Calculated properties

Within OFR2, Hf3Bi2 [#166] is found to have a theoretical band gap of 0.00 eV.

When unstrained CdP2 (P43212) is measured, the highest zone-centre phonon is 465.7 cm⁻¹ (single crystal, infrared reflectance). Within r2SCAN meta-GGA, α-cadmium diphosphide (+2.4% biaxial strain in (001), no Poisson relaxation) (remark: without LO-TO splitting) is found to have a highest zone-center phonon frequency of 446 cm⁻¹.

In the lab, unstrained Li2Ga (Cmcm) shows a volume of 15.83 Å³/atom (diffraction). Within HSE06 hybrid DFT, Li2Ga [Cmcm] (+2% uniaxial strain along [010]) is found to have a volume of 15.5 Å³ per atom.

SnGeSe4 [Cmmm] was studied in DFT-LDA, where its formation energy equals -0.02 eV per atom.

Within DFT (PBEsol), B2Al4AsSb5 [P3m1] is found to have a bulk modulus of 65 GPa.

Cd3Zn4Se7 [#146] was studied in Stillinger-Weber (force field), where its volume equals 24.8 Å³ per atom.

VPd2Au [#123] was studied in vdW-DF3-opt1, where its volume equals 14.9 Å³ per atom.

Ca4N2HCl [#166] was studied in r2SCAN+D3(BJ)-ATM, where its lowest optical phonon at the zone centre (negative if imaginary) equals 71.33 cm⁻¹, its mean electronic relative permittivity equals 4.556, its long-wavelength refractive index (mean over directions) equals 2.134 and its birefringence (extraordinary less ordinary index) equals -0.058.

Ag8Al [#139] (-3% isotropic strain within the (110) plane) was studied in SevenNet-l3i5 (machine-learned potential), where its lowest optical phonon at the zone centre (negative if imaginary) equals 75.07 cm⁻¹.

Within HSE06 hybrid DFT, RuCu2 [#164] is found to have a volume of 12.5 Å³ per atom.

Ag3CuIn2 [Pm] was studied in HSE06 hybrid DFT, where its lowest optical phonon at the zone centre (negative if imaginary) equals 56.30 cm⁻¹.

Within DFT-LDA, KNaMg2Bi2 [#99] (remark: doubtful: the gap is so narrow that the bands may be inverted) is found to have a hole mass (harmonic mean over directions) of 0.069 m_e.